- MgCu2Be3 (space group R3m): r2SCAN meta-GGA mass per unit volume 4.63 g/cc, energy above the convex hull of competing phases 49 meV/atom, crystal binding energy relative to isolated atoms 3.57 eV per atom, DOS at the Fermi level 0.17 per eV per atom
- Mg4Nb2O9 (space group P-3c1): HSE06 hybrid DFT theoretical direct gap Eg^dir 5.38 eV, mass per unit volume 4.41 g/cc, energy above the convex hull of competing phases -21 meV/atom
- (CO2)(Cl2) (space group C2/m): r2SCAN+D4 formation energy -0.87 eV per atom
- Zr2FeCo3 (space group R-3m): r2SCAN meta-GGA mass per unit volume 8.05 g/cc, energy above the convex hull of competing phases 68 meV/atom, crystal binding energy relative to isolated atoms 5.25 eV per atom, DOS at the Fermi level 0.74 per eV per atom
- Tl2BaSnTe4 (space group I-42m): HSE06 hybrid DFT theoretical bandgap energy 0.84 eV
- Li3MnCr2O6 (space group P-1): r2SCAN+U highest magnetic moment on any atom 3.32 μB, spontaneous magnetization 0.00 T, energy of the lowest non-ferromagnetic order relative to the ferromagnetic state -45 meV per magnetic atom
- hexagonal CsMgCl3 (space group P63/mmc): DFT (PBE) theoretical bandgap energy 5.10 eV [observed: band gap 8.5 eV]
- TlCoMn3O8 (space group Cm): r2SCAN+rVV10 formation energy -1.84 eV per atom
- ReTeS (space group F-43m): r2SCAN meta-GGA mass per unit volume 8.83 g/cc, crystal binding energy relative to isolated atoms 4.70 eV per atom
- CdAu2O2 (space group C2/c): r2SCAN meta-GGA formation energy -0.41 eV per atom
- V2WOs (space group Fm-3m): r2SCAN meta-GGA shear modulus 143 GPa, elastic modulus (E) 368 GPa
- CsCaLuF6 (space group F-43m): r2SCAN meta-GGA mean energy of the filled cesium p states -4.97 eV
- MgTi4MnBi2 (space group I4/mcm): r2SCAN meta-GGA highest magnetic moment on any atom 2.54 μB, spontaneous magnetization 0.00 T, absolute value of the spin polarization at EF 0.0 %
- MnVI4 (space group Imma): r2SCAN+rVV10 average volume per atom 32.5 Å³ per atom
- MgCr2Te4 (space group Fd-3m): DFT (PBE) net spin moment 0.86 μ_B/atom
- Li2TiS3 (space group C2/m): r2SCAN+rVV10 net spin moment 0.00 μ_B/atom
- LuSc2Hf6 (space group Cmcm): r2SCAN meta-GGA formation energy 0.02 eV per atom
- Cu2GeSe3 (space group C2): r2SCAN meta-GGA mass per unit volume 5.54 g/cc, energy above the convex hull of competing phases 59 meV/atom, crystal binding energy relative to isolated atoms 3.46 eV per atom, DOS at the Fermi level 0.34 per eV per atom [observed: Cu2GeSe3 (tetragonal): density 5.57 g/cm³ (300 K)]
- Mn3CrS4 (space group Pmn21): r2SCAN meta-GGA highest magnetic moment on any atom 4.11 μB, spontaneous magnetization 0.07 T, energy of the lowest non-ferromagnetic order relative to the ferromagnetic state -149 meV per magnetic atom
- Lu2GeWO8 (space group I-4): HSE06 hybrid DFT theoretical direct gap Eg^dir 4.83 eV, theoretical SOC-corrected band gap 4.64 eV, mass per unit volume 8.82 g/cc, energy above the convex hull of competing phases 11 meV/atom
- Cu2Be (space group I4/mcm): r2SCAN meta-GGA net spin moment 0.00 μ_B/atom
- Ge2O3(SO4) (space group P1): r2SCAN+U mass per unit volume 3.82 g/cc
- AgAuBr4 (space group P21/c): HSE06 hybrid DFT theoretical bandgap energy 1.08 eV
- ordered Hf2Ta0.5Nb1.5O9 (space group P1): r2SCAN+rVV10 theoretical bandgap energy 2.73 eV